SnCuHf2 (space group P4/mmm); DFT-HSE06; elastic Debye temperature θD 250.0 K
K2SeS (space group P63mc), +1.5% biaxial strain in the (0001) plane; MACE-MPA-0 (machine-learned potential); total energy per atom referenced to zero strain 1.843 meV per atom; direction-averaged in-plane stress σip (positive for tension) 0.571 GPa
CoFeCaSi2 (space group I-4m2); DFT-HSE06; theoretical energy band gap 0.0 eV
open-framework Si (Si24) (space group Cmcm), +1% biaxial strain in the (010) plane; SCAN+rVV10; total energy per atom referenced to zero strain 2.413 meV per atom; direction-averaged in-plane stress σip (positive for tension) 1.837 GPa
Heusler AlCo2Nb, -0.8% isotropic strain within the (001) plane; r²SCAN+SOC; DOS within ~0.2 eV of EF 0.211 states/eV per atom; highest spin moment of any atom 1.174 μB; largest absolute orbital contribution to an atom's magnetic moment 0.031 μB; vs observed: unstrained AlCo2Nb (Fm-3m): ordered moment 0.67 μB (for Co)
RhNiAl2 (space group Fm-3m); DFT-r2SCAN; E_f -0.9 eV/atom
Ti2TaC3 (space group P-6m2); AM05; DOS within ~0.4 eV of EF 0.516 states/eV per atom
AlGaSeS (space group P3m1); PET-OMAD-S+D3(BJ) (machine-learned potential) (remark: without LO-TO splitting); highest phonon wavenumber at q = 0 (without LO–TO splitting) 433 cm⁻¹
In2Ga2As3Sb (space group P3m1), -0.8% uniaxial strain along [1-100]; r²SCAN+D3(BJ)+SOC; cell volume per atom 27 Å3/atom
NiCoAl4 (space group P2/m); DFT (LDA); DOS within ~0.4 eV of EF 0.279 states/eV per atom
Sn2Si3C4Ge (space group R3m); HSEsol; theoretical energy band gap 0.0 eV
Lu4Ba3O9 (space group R3); PBEsol+D3(BJ); E_f -3.5 eV/atom
BiAgSeF2 (space group Cmcm); PBE0+SOC; theoretical energy band gap 3.3 eV
Cu7Ir (space group Fm-3m); vdW-DF-cx; cell volume per atom 12 Å3/atom
Al3InP2Sb2 (space group Cm); HSEsol+SOC; cell volume per atom 25 Å3/atom
Li2TeBr4I2 (space group I4/m); MACE-MPA-0 (machine-learned potential); E_f -0.9 eV/atom
In3AlN3Sb (space group Cm); DFT-r2SCAN (remark: without LO-TO splitting); highest phonon wavenumber at q = 0 (without LO–TO splitting) 630 cm⁻¹
ZnInPt2 (space group Pmmm); DFT-PBEsol; intrinsic resistivity at 300 K 6 uOhm cm
AlGaNP (space group R3m), -1% isotropic strain within the (0001) plane; DFT-r2SCAN; (0001) out-of-plane strain 0.430 %
TiSiC2 (space group R3m), [0001] axis strained uniaxially by -0.5%; PBEsol on HSE06 bands + SOC (remark: doubtful); electron mobility averaged over all directions at 300 K 83.13 cm²/(V s); μe along the stress axis at 300 K 70.75 cm²/(V s); electron mobility μe at 300 K averaged over directions normal to the stress axis 89.32 cm²/(V s)
Ni4W (space group I4/m), [100] axis strained uniaxially by -1%; DFT-PBEsol (remark: without LO-TO splitting); highest phonon wavenumber at q = 0 (without LO–TO splitting) 274 cm⁻¹
Hg4AsP7 (space group P1); DFT-HSE06; bulk elastic modulus 62 GPa
Ni2Nb (space group Immm); DFT-PBEsol (remark: without LO-TO splitting); highest phonon wavenumber at q = 0 (without LO–TO splitting) 243 cm⁻¹
La3Y3Bi3Te2Se (space group Cm); DFT-r2SCAN (remark: without LO-TO splitting); highest phonon wavenumber at q = 0 (without LO–TO splitting) 156 cm⁻¹